Simulation summary

| Crystal | Space group | Case | experiment | Method | Remark | Result |
|---|---|---|---|---|---|---|
| cubic BNbO4 | F-43m, No. 216 | - | - | BLYP | - | bulk modulus 122 GPa |
| tetragonal SrCo2In2 | I4/mmm, No. 139 | fixed SrIr2In2 cell | - | HSE06 | doubtful; without LO-TO splitting | highest zone-center phonon frequency 293 cm-1 |
| monoclinic YMoO4 | C2/c, No. 15 | - | - | GGA-PBEsol | - | theoretical band gap 0.0 eV |
| cubic TiAgCu4 | F-43m, No. 216 | - | - | vdW-DF | - | density of states within about 0.2 eV of the Fermi level 0.710 states/eV per atom |
| monoclinic Mg4CdZnSe6 | P2/m, No. 10 | - | - | mTASK | - | theoretical band gap 2.3 eV |
| monoclinic PdNiTe4 | P2/m, No. 10 | - | - | LDA | - | volume 22 Å³/atom |
| tetragonal MgRuGa | I4mm, No. 107 | - | - | optB88-vdW | doubtful: it includes the strain energy of another functional's geometry | formation energy -0.2 eV/atom |
| tetragonal SrNiSn3 | I4mm, No. 107 | - | a = 4.717 Å (X-ray powder diffraction) | r²SCAN | - | lattice constant a 4.745 Å; lattice constant c 10.90 Å; density 6.798 g/cm³; mean distance to the nearest neighbour 2.712 Å |
| trigonal GaInAsN | P3m1, No. 156 | - | - | LDA | - | formation energy 0.0 eV/atom |
| tetragonal In5Al2Sb7 | I-4m2, No. 119 | - | - | LDA | doubtful: it includes the strain energy of another functional's geometry | formation energy -0.1 eV/atom |
| rhombohedral MgBiO3 | R-3, No. 148 | biaxially strained by -2% in the (10-10) plane | - | HSE06 | without LO-TO splitting | highest zone-center phonon frequency 652 cm-1 |
| orthorhombic GeGa2O4 | Ama2, No. 40 | biaxially strained by +1% in the (010) plane | - | GGA-PBEsol | - | energy relative to the unstrained cell 1.213 meV/atom; mean in-plane stress, positive in tension 1.329 GPa |
| rhombohedral MgHgZn3Se5 | R3m, No. 160 | fixed MgHgZn3S5 cell | - | r2SCANh | - | theoretical band gap 1.8 eV |
| Ti6Ga2C | P4/mmm | - | - | HSE06 | - | elastic constant C33 216.2 GPa; elastic constant C44 89.75 GPa; Poisson's ratio (Hill average) 0.249; longitudinal speed of sound in a polycrystal 6.998 km/s; transverse speed of sound in a polycrystal 4.043 km/s; elastic Debye temperature 541.8 K |
| trigonal Al3NPAs | P3m1, No. 156 | [1-100] axis strained uniaxially by -1% | - | r²SCAN | - | volume 18 Å³/atom |
| Ge3N4 | P31c | -2.4% uniaxial strain along [11-20] | - | PBEsol0 | - | theoretical smallest direct gap 4.729 eV |